Computed values

rev-vdW-DF2 gives Cs4CuAu2Ag (space group Pmm2) a computed energy gap of 0.0 eV.
Experiment gives CuScO2 (R-3m) an optical gap of 3.88 eV (3-layer polytype, powder, UV-vis absorption spectra). PBEsol predicts that delafossite CuScO2 (space group R-3m) has a computed energy gap of 0.0 eV.
LDA gives HfW2S2Se4 (space group P3m1) a computed energy gap of 0.0 eV.
r2SCAN predicts that LiZrSe2 (space group P-3m1) ([0001] axis strained uniaxially by +0.75%) has a computed energy gap of 0.0 eV.
HSE06 gives Fe2Ni3Au (space group P4/mmm) (using the Fe2Ni3Cu cell parameters) a computed energy gap of 0.0 eV.
PBEsol+DMFT predicts that TiTaMg2 (space group P4/mmm) (using the TiTaIn2 cell parameters) has a computed energy gap of 0.0 eV.
GW (G0W0@PBE) predicts that RbNaS (space group P4/nmm) (+1% uniaxial strain along [001]) has a computed energy gap of 4.1 eV.
evGW0@r2SCAN predicts that BaTaNbO6 (space group Cm) has a computed energy gap of 6.0 eV.
HSE06 predicts that Al2In2PAs3 (space group C2/m) (+1.2% isotropic strain within the (001) plane) has a computed energy gap of 0.0 eV.
WC gives V6Mo3MnCr2 (space group Cmmm) a computed energy gap of 0.0 eV.
PBEsol predicts that Rh3Ag2Sb (space group P-3m1) has a computed energy gap of 0.0 eV.
GW (G0W0@r2SCAN) gives K4Na2Li2Te3Se (space group Fmm2) a computed energy gap of 3.9 eV.